Computed values

GaAl3SbAs3 (R3m)
functional: HSE06
computed band gap: 1.10 eV

strontium pyroantimonate (No. 74), -1.6% isotropic strain within the (001) plane
functional: HLE17
computed band gap: 2.09 eV
expt.: unstrained Sr2Sb2O7 (Imma): band gap = 3.86 eV

3R-MoS2 (R3m), +2% uniaxial strain along [1-100], other dimensions held
functional: HSE06+D3
computed band gap: 1.40 eV

GaAl2N3 (No. 119), -1.5% [001] uniaxial strain
functional: LDA
computed band gap: 3.29 eV
expt.: GaAl2N3 (alloy, P63mc): band gap = 4.87 eV (film, optical transmittance and reflectance)

SnGeSi4 (No. 8)
functional: HSE06
computed band gap: 0.83 eV

HfCuSi2 (No. 129), (001) biaxial strain, ε∥ = +2.4%, ε⊥ = 0
functional: r2SCAN
computed band gap: 0.00 eV

Mo2Ru (No. 139)
functional: HSE06
computed band gap: 0.00 eV

GeSc4STe6 (No. 164)
functional: HSE06
computed band gap: 0.59 eV